Q: What does r²SCAN give for orthorhombic ZrPdPt₂ (Cmcm)?
A: The cell volume per atom is 16 Å³ per atom.

Q: What does r2SCAN+rVV10 give for CdGa2SnSb4 (I-4)?
A: The cell volume per atom is 31 Å³ per atom.

Experimentally, Mn2AlB2 (Cmmm) has a volume of 9.35 Å³/atom (diffraction).
Q: What does PBEsol give for Mn₂AlB₂ MAB phase (Cmmm)?
A: The cell volume per atom is 9 Å³ per atom.

Task: estimate the r2SCAN+rVV10 result for rhombohedral Mg₃H₂O₂ (R-3m).
Answer: cell volume per atom 10 Å³ per atom

Q: What does revTPSS give for orthorhombic La₂NiIrSi₂ (Imm2)?
A: The cell volume per atom is 21 Å³ per atom.

When SrMnO3 (P63/mmc) is measured, the volume is 11.64 Å³/atom (diffraction).
Q: What does r2SCAN+U give for cubic perovskite SrMnO₃?
A: The cell volume per atom is 11 Å³ per atom.

Task: estimate the r2SCANh result for monoclinic GaVO₄ (C2/m).
Answer: cell volume per atom 11 Å³ per atom

Task: estimate the r²SCAN result for monoclinic LiCaCuSiS₄ (Pc).
Answer: cell volume per atom 20 Å³ per atom

Q: What does r²SCAN give for tetragonal Ta₃O₂ (P4/mmm)?
A: The cell volume per atom is 14 Å³ per atom.

In experiments on Al5C3N (P63mc), the volume is 11.22 Å³/atom (diffraction).
Task: estimate the r2SCAN+rVV10 result for hexagonal Al₅C₃N (P6₃/mmc).
Answer: cell volume per atom 11 Å³ per atom

Task: estimate the r2SCAN+rVV10 result for orthorhombic KBa₃AgHgBi₂ (Pmm2).
Answer: cell volume per atom 36 Å³ per atom

Q: What does r²SCAN give for tetragonal Al₄C₂SeS (I-4)?
A: The cell volume per atom is 16 Å³ per atom.

Q: What does r2SCAN+U give for tetragonal NiNbSbO₆ (P-42₁m)?
A: The cell volume per atom is 11 Å³ per atom.

Q: What does r2SCAN+U give for hexagonal GaHfMo₃O₈ (P6₃mc)?
A: The cell volume per atom is 12 Å³ per atom.

Q: What does HSEsol give for monoclinic La₂BeO₄ (P2₁/c)?
A: The cell volume per atom is 12 Å³ per atom.

Task: estimate the r²SCAN result for monoclinic Ra₄Ba₂Hf₅TiO₁₈ (C2/m).
Answer: cell volume per atom 15 Å³ per atom

Task: estimate the r²SCAN result for orthorhombic MgTa₃O₈ (Immm).
Answer: cell volume per atom 12 Å³ per atom

Q: What does r²SCAN give for trigonal Mg₈Ti₃NbCO₇N₄ (P3m1)?
A: The cell volume per atom is 10 Å³ per atom.

Q: What does r2SCAN+rVV10 give for tetragonal ordered K₁.₅Na₁.₅Bi (P4/nmm)?
A: The cell volume per atom is 32 Å³ per atom.

Q: What does HSE06+D3 give for LiMgBN2 (I-4m2)?
A: The cell volume per atom is 12 Å³ per atom.

Experiment gives BiBO3 (P21/c) a volume of 13.07 Å³/atom (diffraction).
Q: What does r²SCAN give for monoclinic BiBO₃ (Cc)?
A: The cell volume per atom is 13 Å³ per atom.

Task: estimate the r²SCAN result for tetragonal Co₄Si₃O₁₂ (I-42d).
Answer: cell volume per atom 9 Å³ per atom

Q: What does r2SCAN+rVV10 give for trigonal PbLuMn₂Te₈ (P3m1)?
A: The cell volume per atom is 31 Å³ per atom.

Q: What does r²SCAN give for tetragonal CaPt₂Si₂ (I4/mmm)?
A: The cell volume per atom is 18 Å³ per atom.